Calculated properties

InAl2Sb2As in P3m1, trigonal (at 6 GPa) was studied in DFT (LDA), where its hole mass (harmonic mean over directions) equals 0.161 m_e. ordered Ga0.5Al0.5As0.5Sb0.5 in Pmm2, orthorhombic was studied in PET-OMAD-S (machine-learned potential), where its shear modulus (Hill average) equals 32.24 GPa, its Young's modulus (Hill average) equals 81.09 GPa, its Poisson's ratio (Hill average) equals 0.258, its Vickers hardness (empirical estimate) equals 4.868 GPa, its longitudinal speed of sound in a polycrystal equals 4.570 km/s and its transverse speed of sound in a polycrystal equals 2.610 km/s. ordered CdS0.75Se0.25 in C2/m, monoclinic was studied in DFT (r2SCAN), where its calculated smallest direct gap equals 0.407 eV. ZnSn3O4 in P4mm, tetragonal was studied in vdW-DF-cx (remark: doubtful: it includes the strain energy of another functional's geometry), where its energy of formation equals -1.4 eV per atom. An atomically thin sheet of TaWMoS6 (+1.2% biaxial strain in its plane) was studied in DFT (r2SCAN), where its mean distance to the nearest neighbour equals 2.423 Å, its height between the outermost atoms equals 3.083 Å, its shortest distance from Ta to its first shell of neighbours equals 2.450 Å and its longest distance from Ta to its first shell of neighbours equals 2.489 Å. ordered Sn0.1Si0.4Ge0.5 in I-4m2, tetragonal (-3.6% biaxial strain in the (001) plane) was studied in DFT (PBE), where its strain normal to the (001) plane equals 2.594 %. PbSi9 in I-4 was studied in WC, where its hole mass (harmonic mean over directions) equals 0.202 m_e. ordered Mg0.5Hg0.5Se0.5Te0.5 in P3m1, trigonal was studied in PET-MAD-S 1.6 (machine-learned potential), where its energy of formation equals -0.7 eV per atom. ZrNbN2 in P4/mmm, tetragonal (+1% uniaxial strain along [001]) was studied in rev-vdW-DF2, where its density of states within about 0.2 eV of the Fermi level equals 0.449 states/eV per atom, its energy relative to the unstrained cell equals 1.658 meV/atom and its uniaxial stress, positive in tension equals 5.261 GPa. Within HSEsol, PbTi2SnO6 in P4mm, tetragonal is found to have a calculated band gap of 1.9 eV. In5PAs4 in I-4m2 (+4.5% biaxial strain in the (001) plane) was studied in r2SCAN+D3(BJ), where its volume equals 28 Å³ per atom. ordered CsCl0.5Br0.5 in R-3m, rhombohedral was studied in DFT (PBEsol) (remark: doubtful), where its hole mass (harmonic mean over directions) equals 1.886 m_e. Within DFT (PBEsol), Ti2TaMo3 in Cmmm is found to have a lattice constant a of 3.176 Å, a lattice constant b of 4.592 Å, a lattice constant c of 12.96 Å, a density of 9.920 g/cm³, a mean distance to the nearest neighbour of 2.666 Å and a shortest distance from Mo to its first shell of neighbours of 2.640 Å. Within PET-OMat-S (machine-learned potential), HfCoNiSi2 in I-4m2, tetragonal is found to have a shear modulus (Hill average) of 81.69 GPa, a Young's modulus (Hill average) of 212.7 GPa, an elastic constant C11 of 253.1 GPa, an elastic constant C12 of 125.1 GPa, an elastic constant C13 of 145.9 GPa and an elastic constant C33 of 276.3 GPa. ordered Ge0.875Si0.125 in P3m1, trigonal (+3% biaxial strain in the (0001) plane) was studied in DFT (r2SCAN), where its volume equals 24 Å³ per atom. Within PBE+D3(BJ), ScSbSe2Te in R3m is found to have a lattice constant a of 3.978 Å, a lattice constant c of 57.67 Å, a density of 5.701 g/cm³, a mean distance to the nearest neighbour of 2.817 Å, a shortest distance from Se to its first shell of neighbours of 2.641 Å and a longest distance from Se to its first shell of neighbours of 2.972 Å. CuGa2Al3O8 in P1, triclinic was studied in DFT (PBE), where its volume equals 10 Å³ per atom. Within DFT (PBE), Li3P in Fm-3m, cubic is found to have a calculated smallest direct gap of 3.313 eV. marcasite-type CoTe2 was studied in rev-vdW-DF2, where its lattice constant a equals 5.327 Å, its lattice constant b equals 6.273 Å, its lattice constant c equals 3.892 Å, its density equals 8.022 g/cm³, its mean distance to the nearest neighbour equals 2.568 Å and its shortest distance from Co to another atom equals 2.568 Å. In experiments on it, a = 5.318, b = 6.319, c = 3.886 Å (single crystal, 293 K, single-crystal X-ray diffraction, on the paper's own axes) and the density is 8 g/cm³ (marcasite, from X-ray cell). YScN2 in P-1, triclinic was studied in PET-MAD-S 1.6+D3(BJ) (machine-learned potential), where its volume equals 13 Å³ per atom. Within SCAN, ZnTaO3 in Pm-3m is found to have an energy of formation of -2.1 eV per atom. CsVBr3 in P63/mmc (spins ferromagnetic) was studied in DFT (r2SCAN), where its net moment equals 0.6 μB per atom. Ga2SeTe2 in R3m, rhombohedral was studied in DFT (LDA), where its density of states within about 0.2 eV of the Fermi level equals 0.429 states/eV per atom. Within DFT (PBE), anatase HfO2 (remark: without LO-TO splitting) is found to have a top optical phonon of 636 cm⁻¹. When HfO2 (P21/c) is measured, the highest zone-centre phonon is 773 cm⁻¹ (Raman scattering). α-quartz SiO2 in P3121, trigonal (-1% uniaxial strain along [0001]) was studied in SevenNet-l3i5 (machine-learned potential), where its volume equals 13 Å³ per atom. As measured, unstrained SiO2 (P3221) has a volume of 12.56 Å³/atom (298 K, diffraction). InCuO in P2/c, monoclinic (+4.5% uniaxial strain along [100]) was studied in DFT (PBEsol) (remark: doubtful), where its mean transverse strain equals -2.080 %. ordered Sc0.8In0.2N in I4/mmm, tetragonal was studied in SevenNet-l3i5+D3(BJ) (machine-learned potential), where its elastic constant C44 equals 120.0 GPa. Within WC, BaSr2Zr3O9 in Cmmm, orthorhombic is found to have a volume of 14 Å³ per atom. Within DFT (r2SCAN), a sheet of SnPtS2Se2 (+2% uniaxial strain in its plane, at right angles to a shortest lattice vector) is found to have a hole mass (harmonic mean over directions) of 0.419 m_e, an energy relative to the unstrained cell of 3.697 meV/atom and a uniaxial stress, positive in tension of 1.552 N/m. Within DFT (PBE), Al5Sb3Bi2 in R3m is found to have a volume of 31 Å³ per atom. Within PET-OMat-S (machine-learned potential), Ta3CN2 in Ima2 is found to have an energy of formation of -0.9 eV per atom. Ba2EuBr6 in P42/mnm, tetragonal was studied in PBE+U, where its net moment equals 0.8 μB per atom.